## Co$_2$Al$_{13}$Cd in Amm2, #38, +0.5% biaxial strain in the (001) plane
CHGNet 0.3.0 (machine-learned potential) results
remark: doubtful: it relaxed to a cell whose proportions differ from the given one's by over 8%
energy relative to the unstrained cell: 0.190 meV/atom
mean in-plane stress, positive in tension: 0.319 GPa

## SiGeN$_2$O in P2$_1$, #4, +1% biaxial strain in the (100) plane
HSE06@PBE results
calculated band gap: 5.27 eV

## CdHgAsBr in P3m1, #156
LDA results
calculated band gap: 0.00 eV

## MgZnF4 in P-421m, +1% biaxial strain in the (001) plane
GGA-PBE results
volume: 11.9 Å³ per atom

## SrZnRuO$_4$ in I4mm, #107
GGA-PBE results
remark: doubtful: it includes the strain energy of another functional's geometry
energy of formation: -1.38 eV per atom

## Cd$_6$S$_3$SeTe$_2$ in Pmm2, #25
Stillinger-Weber (force field) results
remark: without LO-TO splitting
top optical phonon: 372 cm⁻¹

## TiPtSe$_4$ in P2/m, #10
r2SCAN+D3(BJ) results
mean distance from the Ti site to its 6 nearest neighbours: 2.561 Å

## VPt3 in Pm-3m
GGA-PBE results
density: 17.58 g/cm³
mean distance to the nearest neighbour: 2.770 Å
lattice constant a: 3.917 Å
mean distance from the Pt site to its 12 nearest neighbours: 2.770 Å
expt.: a = 3.879 Å (diffraction)

## RuSn2 in I4/mcm, at 15 GPa
GGA-PBEsol results
density of states within about 0.2 eV of the Fermi level: 0.578 states/eV per atom

## SnGe$_2$O$_6$ in C2, #5, +1% biaxial strain in the (010) plane
LDA results
remark: doubtful: it relaxed to a cell whose proportions differ from the given one's by over 8%
hole mass (harmonic mean over directions): 2.829 m_e
energy relative to the unstrained cell: 0.671 meV/atom
mean in-plane stress, positive in tension: 0.823 GPa

## LaAgO$_2$ in R$\bar{3}$m, #166
LDA results
calculated band gap: 2.84 eV

## rhombohedral LaGaO$_3$ in R$\bar{3}$c, #167, -0.75% biaxial strain in the (0001) plane
PET-OMAD-S (machine-learned potential) results
lowest optical phonon at the zone centre (negative if imaginary): 102.4 cm⁻¹